Formula & Symmetry & System & lab value & Functional & Remark & Result \\
\hline
Ge9Te4S16 & I-4, #82 & - & - & r²SCAN & - & calculated E_gap 1.5 eV \\
BaIn4O7 & C2/c & (100) surface & - & r²SCAN & - & E_surf 0.9 J/m² \\
La5Os2Si2Sb2O3Br & P4/nmm, #129 & - & - & r2SCAN+rVV10 & - & atomic volume 22 Å^3/atom \\
Sr5O2(AsO4)2 & P42_12, #90 & - & - & HSE06 & - & calculated direct band gap 3.79 eV; theoretical density 4.31 g/cc; energy relative to the most stable decomposition products 103 meV per atom \\
(010)-oriented CsYZnTe3 surface & Cmcm, #63 & - & - & r2SCAN+rVV10 & - & semilocal IP 2.69 eV; semilocal EA 1.08 eV \\
cochromite (CoCr2O4) & - & - & bulk modulus 209 GPa (powder, synchrotron XRD in diamond anvil cell) & r²SCAN & - & incompressibility 201 GPa \\
K2PtC2 & P-3m1, #164 & - & - & r²SCAN & - & incompressibility 43 GPa \\
(100)-oriented Ac4GaN5 surface & Cmc2_1, #36 & against: water & - & r2SCAN+rVV10 & about 0.8 eV more on a face of like energy & semilocal IP 2.40 eV; semilocal EA 1.40 eV \\
NaBaSr2GaSbAsTe2 & P2_1/c, #14 & - & - & r2SCAN+rVV10 & - & ΔEf -1.3 eV per atom \\
Y5Ir2O12 & C2/m & - & - & r²SCAN & - & atomic volume 13 Å^3/atom \\
Rb4Sc14Se14S7 & C2/m, #12 & - & - & r²SCAN & - & net magnetic moment μ 0.0 μB per atom \\
PbTiO4 & Pca21 & - & - & r2SCAN+rVV10 & - & theoretical density 7.57 g/cc; energy relative to the most stable decomposition products 9 meV per atom; cohesion energy 5.43 eV per atom \\
NaLaTi2O6 & Cmmm, #65 & - & - & DD-RSH-CAM with spin-orbit coupling & - & calculated E_gap 4.7 eV \\
(10-10)-oriented RhGaAl2 surface & P6_3/mmc, #194 & - & - & r²SCAN & - & E_surf 1.0 J/m² \\
TiSnO4 & P2/c & - & - & G0W0 from r2SCAN, before the exciton & - & calculated G0W0 band gap without excitonic effects 4.64 eV \\
Pb2CdS3 & P3m1, #156 & - & - & r2SCAN+rVV10 & - & incompressibility 67 GPa \\
(201)-oriented La6Nd4Ir23 surface & C2/m, #12 & - & - & PET-MAD & - & non-dissociative N2 adsorption energy for structures optimised and evaluated with a machine-learning interatomic potential -1.17 eV \\
(0001)-oriented TiInB surface & P-6m2, #187 & slab: large & - & BEEF-vdW, on RPBE's structures & - & BEEF-vdW adsorption energy of CO -0.06 eV \\
Ca3Ni2GeSi3O15 & P-1, #2 & - & - & r²SCAN & - & ΔEf -2.4 eV per atom \\
Co3Be2Al & P-3m1, #164 & - & - & r²SCAN & - & vF (rms) 4.70 10⁵ m/s; plasma frequency along the a axis 5.70 eV; ωp,b 5.70 eV; intraband plasma frequency for c-axis polarisation 5.16 eV \\
Sr16Sn7WO32 & P2/m, #10 & - & - & r2SCANh & the magnetic order is undecided & largest atom-resolved magnetic moment 0.86 μ_B; magnetization 0.03 T \\
Mg7Be15In2Te24 & P1, #1 & - & - & HSEsol & - & calculated band gap with SOC 0.96 eV; theoretical density 4.82 g/cc; energy relative to the most stable decomposition products 88 meV per atom \\
Ca3N2 & Pbcn, #60 & - & - & r²SCAN & - & net magnetic moment μ 0.0 μB per atom \\
Zr3InC2Bi & P2_1/m, #11 & - & - & r²SCAN & - & ΔEf -0.8 eV per atom \\
RbBiSiO5 & Pna2_1, #33 & - & - & HSE06 & - & calculated E_gap 2.6 eV \\
La5NiBi3 & P-62m & (0001) surface & - & r²SCAN & - & E_surf 0.8 J/m² \\
Ti2Ir2PtZn & C2/m, #12 & - & - & r²SCAN & - & net magnetic moment μ 0.0 μB per atom \\
Au2In2Sn & P6_3/mmc, #194 & - & - & r²SCAN & - & theoretical density 10.54 g/cc; energy relative to the most stable decomposition products 11 meV per atom; cohesion energy 3.21 eV per atom; DOS(EF) 0.35 per eV per atom \\
Sc5Pt26Te10 & I4, #79 & - & - & r²SCAN & - & theoretical density 13.06 g/cc; energy relative to the most stable decomposition products 16 meV per atom; cohesion energy 5.38 eV per atom; DOS(EF) 0.43 per eV per atom \\
Cu11Mg4Sn4SbTe20 & I-42m, #121 & - & - & r2SCAN+rVV10 & - & ΔEf -0.3 eV per atom \\
(11-20)-oriented LiGe2(AsO4)3 surface & R-3c, #167 & - & - & r2SCAN+rVV10 & - & semilocal IP 10.64 eV; semilocal EA 7.58 eV \\
Li3Cu2Al5S10 & Pna21 & - & - & DD-RSH-CAM with spin-orbit coupling & - & calculated smallest vertical gap relative to the band gap Eg, both from DD-RSH-CAM 0.00 eV \\